formula & symmetry & system & method & remark & highest zone-center phonon frequency [cm⁻¹] & measured \\
\hline
CrB$_{3}$ & R-3m, No. 166 & - & GGA-PBEsol & without LO-TO splitting & 1006 & - \\
EuAgBi & P6$_{3}$mc, No. 186 & - & GGA-PBEsol & without LO-TO splitting & 130 & - \\
Y2Sc2InN5 & Immm & - & PET-OMAD-S (machine-learned potential) & without LO-TO splitting & 610 & - \\
Pb2CGe & P-4m2 & - & r²SCAN & without LO-TO splitting & 438 & - \\
Ca$_{2}$MgTe$_{3}$ & P-3m1, No. 164 & - & r²SCAN & without LO-TO splitting & 245 & - \\
Ti$_{2}$NiAu & P4mm, No. 99 & biaxial ε$_{∥}$ = +1.2%, (100) plane & GGA-PBEsol & without LO-TO splitting & 296 & - \\
hafnon (hafnium silicate) & - & +1.5% [001] uniaxial strain & GGA-PBEsol & without LO-TO splitting & 1003 & unstrained HfSiO4 (I41/amd): highest zone-centre phonon = 1022 cm⁻¹ (powder, Raman spectroscopy) \\
Mg$_{2}$Zn$_{3}$Te$_{5}$ & I-4m2, No. 119 & +1.5% [110] uniaxial strain & r²SCAN & without LO-TO splitting & 301 & - \\
InCuSe$_{2}$ & R-3m, No. 166 & lattice fixed to that of YCuSe$_{2}$ & GGA-PBEsol & without LO-TO splitting & 290 & unstrained InCuSe2 (I-42d): highest zone-centre phonon = 212 cm⁻¹ (unpolarised far-infrared reflectivity) \\
HfTiMoPd & P4mm & - & HSE & without LO-TO splitting & 274 & - \\
CaBi2O6 & P-31m & - & MACE-MPA-0 (machine-learned potential) & without LO-TO splitting & 567 & - \\
LaZrB4 & P6/mmm & - & DFT-LDA & without LO-TO splitting & 755 & - \\